First-principles data

Pd3Co2As (space group C2/m) by PBE => ΔE_f -0.08 eV atom⁻¹
FeCu4 (space group R-3m) by r2SCAN (remark: doubtful: it includes the strain energy of another functional's geometry) => ΔE_f 0.08 eV atom⁻¹
BiSbTe3 (space group Cm), Cm ordering, 56% unlike pairs by PBE+D3(BJ) => ΔE_f -0.18 eV atom⁻¹
LaCaNa3Se4 (space group P-43m) by PBE => ΔE_f -1.38 eV atom⁻¹
PbSrAsBr (space group Pmm2) by PBE+D3+SOC (remark: doubtful: it includes the strain energy of another functional's geometry) => ΔE_f -0.96 eV atom⁻¹
rutile manganous fluoride (space group P42/mnm) by PBEsol => ΔE_f -2.25 eV atom⁻¹; vs lab value: formation enthalpy = -190 kcal/mol (298 K)
PbCd5S3Se3 (space group Cm) by r2SCAN (remark: doubtful: it includes the strain energy of another functional's geometry) => ΔE_f -0.70 eV atom⁻¹
Re2SeTe3 (space group Imm2) by r2SCAN+rVV10 (remark: doubtful: it includes the strain energy of another functional's geometry) => ΔE_f 0.05 eV atom⁻¹
AlIr (space group Pnma) by LAK (remark: doubtful: it includes the strain energy of another functional's geometry) => ΔE_f -0.74 eV atom⁻¹; vs lab value: AlIr (Pm-3m): formation enthalpy = -185 kJ/mol, or -0.961 eV per atom (give or take 0.018, by direct synthesis calorimetry)
Sn3GeSe8 (space group P-3m1) by MACE-MPA-0+D3(BJ) (machine-learned potential) => ΔE_f -0.35 eV atom⁻¹
magnesium tin nitride (space group P3m1) by PET-MAD-S 1.6 (machine-learned potential) => ΔE_f -0.41 eV atom⁻¹
GaNiV2N (space group P4/mmm) by PBEsol => ΔE_f -0.63 eV atom⁻¹
Sn3Pb4Se7 (space group R3m) by LDA => ΔE_f -0.49 eV atom⁻¹
PbCa2H6 (space group P-3m1) by SevenNet-0 (machine-learned potential) => ΔE_f -0.27 eV atom⁻¹
Zr2CaBaO6 (space group Fm-3m) by LDA => ΔE_f -3.60 eV atom⁻¹
Cu5S4Te (space group Cm) by r2SCAN+D4 (remark: doubtful: it includes the strain energy of another functional's geometry) => ΔE_f -0.25 eV atom⁻¹
cuprite red copper oxide by PBE (remark: doubtful) => ΔE_f -0.42 eV atom⁻¹; vs lab value: formation enthalpy = -168.6 kJ/mol, or -0.5825 eV/atom (cuprite, 298 K)
Pb2Be2As3P (space group R3m) by PBE (remark: doubtful: it includes the strain energy of another functional's geometry) => ΔE_f 0.09 eV atom⁻¹
Ga3TiO6 (space group R3) by vdW-DF-cx => ΔE_f -2.20 eV atom⁻¹
HgCd4S5 (space group I-4) by PBE => ΔE_f -0.59 eV atom⁻¹
TiHfSO (space group P3m1) by PBE (remark: doubtful: it includes the strain energy of another functional's geometry) => ΔE_f -1.75 eV atom⁻¹
CuPdLa2Si4 (space group Amm2) by PBEsol => ΔE_f -0.62 eV atom⁻¹
A15 Cr3Pt (space group Pm-3n), started as Pm-3n by SevenNet-l3i5 (machine-learned potential) => ΔE_f -0.10 eV atom⁻¹
Pb2SnZrO6 (space group P4/mmm) by rSCAN (remark: doubtful: it includes the strain energy of another functional's geometry) => ΔE_f -2.17 eV atom⁻¹
AlBP2 (space group C2/m) by PET-MAD-S 1.6 (machine-learned potential) => ΔE_f -0.06 eV atom⁻¹
tritin tetranitride (space group P31c) by PBE (remark: doubtful: it includes the strain energy of another functional's geometry) => ΔE_f 0.34 eV atom⁻¹
ZrO2 (space group Pca21) by PBE (remark: doubtful) => ΔE_f -3.40 eV atom⁻¹; vs lab value: ZrO2 (baddeleyite, P21/c): formation enthalpy = -1100.6 kJ/mol
In5PAs2Sb2 (space group Cm) by PBE+D3(BJ) (remark: doubtful: it includes the strain energy of another functional's geometry) => ΔE_f -0.11 eV atom⁻¹
Ge3Hf3N8 (space group P-6) by PET-OMAD-S (machine-learned potential) => ΔE_f -0.81 eV atom⁻¹
Cd2AsF (space group P-6m2) by AM05 => ΔE_f -0.77 eV atom⁻¹
SnSi4 (space group Cm) by WC (remark: doubtful: it includes the strain energy of another functional's geometry) => ΔE_f 0.09 eV atom⁻¹
HfNbGe2O8 (space group P-4m2) by PBE => ΔE_f -2.15 eV atom⁻¹